Calculated properties

rev-vdW-DF2 gives AlB2N3 [C2/m] (at 1.5 GPa) a volume per atom of 10 Å³ per atom.

DFT (PBE) predicts that GeSiO4 [P21] (-1.5% biaxial strain in the (001) plane) has a volume per atom of 15 Å³ per atom.

PBE+D3(BJ) gives WSSe [P3m1] a volume per atom of 19 Å³ per atom.

r²SCAN+rVV10 gives VMoS3Se [P3m1] a magnetic moment per atom of 0.2 Bohr magnetons per atom.

revPBE predicts that BaAl2HfO6 [Imm2] has an average electron effective mass of 1.66 m_0.

SevenNet-l3i5 (machine-learned potential) predicts that Ge7Si3 [R3m] has a minimum optical phonon frequency ω_min at the Γ point (imaginary modes negative) of 48.49 cm⁻¹.

DFT (PBEsol) gives hexagonal ZnS a bulk modulus of 79 GPa. When it is measured, the bulk modulus is 76 GPa (single crystal).

HSEsol gives Ge5HfN8 [Pm] a calculated energy gap of 2.7 eV.

MACE-MPA-0 (machine-learned potential) predicts that MoNi [R-3m] has a minimum optical phonon frequency ω_min at the Γ point (imaginary modes negative) of 48.35 cm⁻¹.

HSE06@PBE gives MgSiP2 [Pna21] a calculated energy gap of 2.5 eV. Measurements on MgSiP2 (chalcopyrite, I-42d) find a band gap of 2.03 eV.

DFT (r2SCAN) predicts that MnFe2CoB2 [Cm] (+1.6% biaxial strain in the (001) plane, other dimensions held) has a magnetic moment per atom of 1.5 Bohr magnetons per atom.

hybrid DFT (HSE06) predicts that AlBN2 [P3m1] has a calculated energy gap of 5.5 eV.

DFT (PBE) gives K4CdP2 [R-3m] a minimum optical phonon frequency ω_min at the Γ point (imaginary modes negative) of 53.33 cm⁻¹.

PET-OMAD-S (machine-learned potential) predicts that Ga2NP [P3m1] (-3.6% equibiaxial strain in (0001), other strain components zero) has an E_strain of 32.34 meV/atom and a mean in-plane stress (negative in compression) of -10.04 GPa.

DFT (PBE) gives a sheet of BiAsSe2Te (-2% biaxial strain in its plane) (remark: doubtful) an IP of 5.7 eV.

PBE0@PBE predicts that Cs4SnS4 [P-43m] has a calculated energy gap of 4.2 eV.

Stillinger-Weber (force field) gives Cd3ZnS3Se [R3m] a Hill shear modulus of 38.41 GPa, an E_VRH of 96.24 GPa, a second-order elastic constant C11 of 118.0 GPa, a second-order elastic constant C12 of 40.58 GPa, a second-order elastic constant C13 of 35.59 GPa and a second-order elastic constant C33 of 124.1 GPa.

DFT (LDA) predicts that Cd5Zn5S2Te8 [Cm] (remark: doubtful: it includes the strain energy of another functional's geometry) has a formation energy from the elements of -0.4 eV per atom.

RPBE+SOC predicts that ordered Si0.5Ge0.25Sn0.25 [Cm] (uniaxially strained by -3.6% along [100]) has an electronic DOS in a window of about ±0.4 eV centered on the Fermi energy of 0.124 states/eV per atom.

DFT (PBEsol) gives MoP [P-6m2] (-1% biaxial strain in the (0001) plane) an electronic DOS in a window of about ±0.2 eV centered on the Fermi energy of 0.366 states/eV per atom, a mean carrier speed at the Fermi energy of 6.536 10⁵ m/s, an E_strain of 3.775 meV/atom and a mean in-plane stress (negative in compression) of -4.053 GPa.

DFT (PBEsol) gives hcp Fe [P63/mmc] (+1.5% equibiaxial strain in (0001), other strain components zero) (remark: without LO-TO splitting) a highest-frequency Γ mode without LO–TO splitting of 329 cm⁻¹.

DFT (LDA) predicts that HfRh3 [Pm-3m] has an electronic DOS in a window of about ±0.2 eV centered on the Fermi energy of 0.863 states/eV per atom and a mean carrier speed at the Fermi energy of 4.393 10⁵ m/s.

DFT (PBEsol) gives In3AlGa2P6 [P31m] (+2% equibiaxial strain in (0001), other strain components zero) (remark: doubtful) a mean high-frequency relative permittivity of 10.57 and a long-wavelength index of refraction (isotropic average) of 3.251.

DFT (r2SCAN) gives HgSnSeTe [P4/mmm] (in the PbSnSeTe lattice) an electronic DOS in a window of about ±0.2 eV centered on the Fermi energy of 0.326 states/eV per atom and a mean carrier speed at the Fermi energy of 6.520 10⁵ m/s.